DFT results

TlInBr2 [Pmma] | r²SCAN | clamped-ion permittivity ε∞ computed with the r2SCAN functional: 6.16
scandium oxyiodide (ScOI) [P4/nmm] | r²SCAN | clamped-ion permittivity ε∞ computed with the r2SCAN functional: 5.36
lithium radium fluoride (LiRaF3) [Pm-3m] | r²SCAN | clamped-ion permittivity ε∞ computed with the r2SCAN functional: 2.55
Al15AsO24 [R3] | r²SCAN | clamped-ion permittivity ε∞ computed with the r2SCAN functional: 3.34
potassium tribromide (KBr3) [Pbcn] | r²SCAN | clamped-ion permittivity ε∞ computed with the r2SCAN functional: 3.58
Cd3O(OH)4 [P-3m1] | r²SCAN | clamped-ion permittivity ε∞ computed with the r2SCAN functional: 3.69
ordered Mg0.5Hg1.5F3 [R32] | r²SCAN | clamped-ion permittivity ε∞ computed with the r2SCAN functional: 3.27
rubidium dichloroiodate (RbICl2) [R-3m] | r²SCAN | clamped-ion permittivity ε∞ computed with the r2SCAN functional: 3.32
TeO2 [P212121] | r²SCAN | clamped-ion permittivity ε∞ computed with the r2SCAN functional: 5.18; vs measured: TeO2 (alpha, tetragonal paratellurite, P41212): electronic permittivity = 5.38 (single crystal, along c, 300 K, FT-IR reflectance)
α-plumbous oxide [P4/nmm] | r²SCAN | clamped-ion permittivity ε∞ computed with the r2SCAN functional: 6.03
cadmium hydroxide chloride (Cd(OH)Cl) [P63mc] | r²SCAN | clamped-ion permittivity ε∞ computed with the r2SCAN functional: 3.40
cesium barium iodide (Cs4BaI6) [I4/mmm] | r²SCAN | clamped-ion permittivity ε∞ computed with the r2SCAN functional: 3.35
barium lead sulfide (Ba3Pb5S8) [Pmm2] | r²SCAN | clamped-ion permittivity ε∞ computed with the r2SCAN functional: 8.33
Li2AuPS4 [C2] | r²SCAN | clamped-ion permittivity ε∞ computed with the r2SCAN functional: 5.01
Li2SrZrF8 [I-4] | r²SCAN | clamped-ion permittivity ε∞ computed with the r2SCAN functional: 2.25
lithium lutetium magnesium nitride (LiLuMgN2) [P2/m] | r²SCAN | clamped-ion permittivity ε∞ computed with the r2SCAN functional: 5.98